In the lab, ZrGeO4 (I41/a) shows a bulk modulus of 238 GPa (high-pressure angle-dispersive powder X-ray diffraction). When ZrGeO4 (space group P21/c) is calculated with rigid-ion Morse (force field), the compression modulus is 264 GPa.
When an isolated sheet of CuCl2 (copper dichloride) (-3% in-plane uniaxial strain perpendicular to the shortest lattice vector) is calculated with WC, the largest local magnetic moment (spin contribution) is 0.057 μ_B.
We ran SevenNet-0 (machine-learned potential) on rhombohedral diindium trioxide and found that its relative energy vs. the Pbcn polymorph is -20.41 meV/atom.
In the lab, unstrained CuGaI4 (I-4) shows a volume of 35.91 Å³/atom (diffraction). When CuGaI4 (space group I-4, #82) ((001) plane strained biaxially by +1.5%) is calculated with GGA-PBEsol, the cell volume per atom is 36.1 Å³/atom.
When Ga4PAsSb2 (space group P3m1, #156) is calculated with PET-MAD-S 1.6 (machine-learned potential), the Hill shear modulus is 35.61 GPa, the E_VRH is 88.75 GPa, the C11 is 107.3 GPa, the C12 is 37.12 GPa, the C13 is 25.64 GPa and the C33 is 133.5 GPa.
We ran GLLB-SC on W4S7Se (space group P3m1, #156) ((0001) plane strained biaxially by +1%) and found that its theoretical bandgap is 0.97 eV.
We ran GGA-PBE on Sc2InGaN4 (space group P3m1) and found that its electron effective mass is 0.20 m_e.
Experimentally, unstrained LiCoO2 (rhombohedral layered, R-3m) has a highest zone-centre phonon of 595 cm⁻¹ (Raman spectroscopy). When layered lithium cobalt dioxide (space group R-3m, #166) (under uniaxial strain of +1.5% in the [0001] direction, other dimensions fixed) is calculated with PET-OMAD-S (machine-learned potential) (remark: without LO-TO splitting), the highest Γ-point phonon frequency is 588 cm⁻¹.
When HgBe7Te8 (space group Pm, #6) is calculated with r²SCAN+D4 (remark: doubtful: it includes the strain energy of another functional's geometry), the ΔEf is -0.40 eV per atom.
We ran RPBE on CoNiGeSi (space group P4mm, #99) ((100) plane strained biaxially by -1.5%) and found that its mean density of states in a window of roughly ±0.2 eV centred on EF is 0.504 states/eV per atom and its avg. Fermi velocity vF is 3.336 10⁵ m/s.
We ran PBE+D3(BJ) on WNbS2Se2 (space group P3m1, #156) and found that its unit-cell parameter a is 3.286 Å, its cell length c is 12.33 Å, its density is 7.181 g/cm^3, its average nearest-neighbour interatomic distance is 2.478 Å, its shortest bond length from W to its first coordination sphere is 2.424 Å and its longest W bond length in the first coordination shell is 2.546 Å.
Experiment gives unstrained AlCu (C2/m) a volume of 14.03 Å³/atom (diffraction). We ran r²SCAN on AlCu (space group P4/mmm, #123) (uniaxially strained by -1.5% along [110]) (remark: doubtful: it relaxed to a cell whose proportions differ from the given one's by over 8%) and found that its cell volume per atom is 13.0 Å³/atom.
We ran WC on ScB4N5 (space group R3m) and found that its electron effective mass is 2.80 m_e.
We ran GGA-PBEsol on PdFe2 (space group C2/m, #12) (remark: not the ground state) and found that its cell volume per atom is 12.2 Å³/atom.
Measurements on DyAl2 (Fd-3m) find an ordered moment of 9.5 μB (C15, for Dy, neutron diffraction). When cubic Laves phase dysprosium dialuminide is calculated with RPBE, the mean density of states in a window of roughly ±0.2 eV centred on EF is 2.111 states/eV per atom, the spin polarisation near the Fermi level is -76.31 % and the largest local magnetic moment (spin contribution) is 5.046 μ_B.
We ran r²SCAN+rVV10 on ReMo3Se8 (space group Imm2, #44) and found that its mean density of states in a window of roughly ±0.4 eV centred on EF is 0.219 states/eV per atom.
When HfNb4C2N3 (space group R3m, #160) (at 8 GPa) is calculated with GGA-PBE, the theoretical bandgap is 0.00 eV.
We ran GGA-PBE on GdInO3 (gadolinium indate) (space group C2/m, #12) and found that its ΔEf is -2.44 eV per atom.
When NaLiS2 (space group P3m1, #156) is calculated with PBE+D3(BJ) (remark: doubtful: it includes the strain energy of another functional's geometry), the ΔEf is -0.99 eV per atom.
When CrAlB3 (space group Cm) (-1% biaxial strain in the (001) plane) is calculated with GGA-PBE, the E(ε) − E(0) is 2.883 meV/atom and the mean in-plane stress (negative in compression) is -5.086 GPa.
When AgZn (space group R-3m, #166) is calculated with DFT-LDA, the mean density of states in a window of roughly ±0.2 eV centred on EF is 0.281 states/eV per atom, the avg. Fermi velocity vF is 11.58 10⁵ m/s and the E − E(CsCl-type) is 21.42 meV/atom.
In the lab, unstrained Ti (P63/mmc) shows a volume of 17.66 Å³/atom (diffraction). We ran GGA-PBEsol on alpha-titanium (uniaxially strained by +1.5% along [0001]) and found that its cell volume per atom is 16.8 Å³/atom.
We ran GGA-PBE on L12 scandium trialuminide (space group Pm-3m, #221) (at the lattice parameters of ScGa3) and found that its mean density of states in a window of roughly ±0.2 eV centred on EF is 0.334 states/eV per atom, its direction-averaged Drude plasma frequency is 5.670 eV and its ⟨ρλ⟩ (orientational average) is 13.36 10⁻¹⁶ Ω m².
We ran GGA-PBEsol on FeCo3 (space group P-3m1) (P-3m1 order with 25% unlike pairs) and found that its cell volume per atom is 10.5 Å³/atom.
We ran GGA-PBE on NaAuHg (space group P-6m2, #187) and found that its mean density of states in a window of roughly ±0.2 eV centred on EF is 0.294 states/eV per atom, its avg. Fermi velocity vF is 9.693 10⁵ m/s, its Hill shear modulus is 9.48 GPa, its E_VRH is 25.66 GPa, its C11 is 74.38 GPa and its C12 is 53.07 GPa.
Measurements on Ba2InSbSe5 (Cmc21) find a = 4.305, b = 18.968, c = 13.034 Å (153 K, diffraction, on the paper's own axes). Measurements on unstrained Ba2InSbSe5 (orthorhombic) find a density of 5.65 g/cm³ (153 K, calculated from X-ray cell). We ran DFT-LDA on Ba2InSbSe5 (space group Cmc2_1, #36) ((001) plane strained biaxially by -1.5%) and found that its unit-cell parameter a is 4.194 Å, its b is 18.47 Å, its cell length c is 13.11 Å, its density is 5.928 g/cm^3, its average nearest-neighbour interatomic distance is 2.753 Å and its shortest bond length from Ba to its first coordination sphere is 3.185 Å.
When Al6PAs5 (space group Pm) (-1.5% biaxial strain in the (001) plane) is calculated with r²SCAN, the electron effective mass is 0.31 m_e.
We ran MACE-MPA-0 (machine-learned potential) on RuCoNi2Ge4 (space group Pm, #6) ((001) plane strained biaxially by -1.5%) and found that its cell volume per atom is 13.8 Å³/atom.
When Nb2WCrN4 (space group Amm2, #38) ((001) plane strained biaxially by +1%) is calculated with GGA-PBEsol, the longest N bond length in the first coordination shell is 2.204 Å and the strain along the (001) plane normal is -0.543 %.
We ran MACE-MPA-0 (machine-learned potential) on MnCoCuPb (space group F-43m, #216) and found that its compression modulus is 122 GPa.
When BaSrZrSnO6 (space group P42/mmc) is calculated with GGA-PBEsol, the ΔEf is -2.85 eV per atom.
When K6BiSbO8 (space group P2, #3) is calculated with GGA-PBEsol, the density is 4.304 g/cm^3, the average nearest-neighbour interatomic distance is 2.256 Å, the unit-cell parameter a is 5.835 Å, the b is 7.381 Å, the cell length c is 6.561 Å and the interaxial angle β in the conventional cell is 108.8 deg.